Simulation summary

[vdW-DF-cx] beta-indium monoselenide, hafnium incorporated on the indium sublattice (HfIn), 1 in 16: computed largest energy gap near the Fermi level = 0.201 eV, computed electronic gap between occupied and empty levels = 0.000 eV [expt.: undoped InSe (P63/mmc): band gap = 1.34 eV (12 K, photoluminescence)]
[HSE06] Sc4Cu4PO7 (P-3m1, #164), far pair (remark: doubtful: the run may have ended in a false, metastable or unconverged electronic or spin state): computed largest energy gap near the Fermi level = 2.098 eV, computed electronic gap between occupied and empty levels = 0.000 eV, net spin magnetization integrated over the cell = 0.500 μB, highest spin moment of any atom = 0.089 μB
[HSE06] In7GaP4As4 (Pmm2, #25), sulfur incorporated on the arsenic sublattice (SAs) (next to 4 In), 1 in 8: computed largest energy gap near the Fermi level = 0.801 eV, computed electronic gap between occupied and empty levels = 0.000 eV
[HSE06] Sr4HfCoO8 (Cmmm), neutral Sr vacancy (site 2 of 2), 28-atom cell (remark: doubtful): computed largest energy gap near the Fermi level = 1.571 eV